First-principles data

AgNCO (P21/m), Sb substituting for Ag, 1 in 8 by CAM-B3LYP -> calculated HOMO-LUMO energy gap ΔEHL 3.959 eV, net spin magnetic moment per cell 2 μ_B, highest spin magnetic moment among all atomic sites 0.539 μ_B
Ga3AsSb2 (Pmm2), neutral As interstitial, 24-atom cell by PBEsol+D3(BJ) -> calculated HOMO-LUMO energy gap ΔEHL 0.000 eV
I4MgV, neutral iodine monovacancy (v(I)) (next to 1 Mg and 2 V) in a sheet, 36-atom cell by DFT (PBEsol) -> calculated HOMO-LUMO energy gap ΔEHL 0.705 eV
Mo3S3Se2Te (P3m1, no. 156), neutral sulfur monovacancy (V(S)) (site 2 of 3), 36-atom cell by HSE06+D3(BJ) (remark: doubtful: the moment doesn't fit the electron count, so bands are partly filled on this k-mesh) -> calculated HOMO-LUMO energy gap ΔEHL 0.000 eV, net spin magnetic moment per cell 1 μ_B, highest spin magnetic moment among all atomic sites 0.388 μ_B
Cd6Se5Te (Pm, no. 6), arsenic atom occupying a selenium lattice site (As(Se)) (site 3 of 5), 1 in 10 by DFT (r2SCAN) -> calculated HOMO-LUMO energy gap ΔEHL 0.000 eV
ordered InAs0.75Sb0.25 (P1, no. 1), neutral arsenic-on-antimony antisite (As(Sb)), 32-atom cell by hybrid DFT (HSE06) -> calculated HOMO-LUMO energy gap ΔEHL 0.199 eV
TiSnSe4 (P-3m1), Sb substituting for Sn, 1 in 6 by HSE06+D3(BJ) -> calculated HOMO-LUMO energy gap ΔEHL 0.000 eV
Ba5Cr5O14 (P-3m1, no. 164) by hybrid DFT (HSE06) (remark: not the ground state) -> calculated HOMO-LUMO energy gap ΔEHL 1.785 eV, highest spin magnetic moment among all atomic sites 2.541 μ_B; vs measured: ordered moment 2.1 μB (5-layer polytype, for Cr, 5 K, neutron powder diffraction)
CaIn2O4 (Cmcm, no. 63), neutral oxygen monovacancy (V(O)) (next to 2 Ca and 3 In), 28-atom cell by DD-RSH-CAM -> calculated HOMO-LUMO energy gap ΔEHL 2.267 eV
K2CrOF5 (C2/c), neutral O vacancy, 36-atom cell by hybrid DFT (HSE06) -> calculated HOMO-LUMO energy gap ΔEHL 2.391 eV, net spin magnetic moment per cell 6 μ_B, highest spin magnetic moment among all atomic sites 2.492 μ_B
BaMgF4 (Cmc21), Cu substituting for Mg, 1 in 4 by DFT (r2SCAN) -> calculated HOMO-LUMO energy gap ΔEHL 1.561 eV
InGa4AlSb6 (P2), neutral In interstitial, 24-atom cell by hybrid DFT (HSE06) -> calculated HOMO-LUMO energy gap ΔEHL 0.000 eV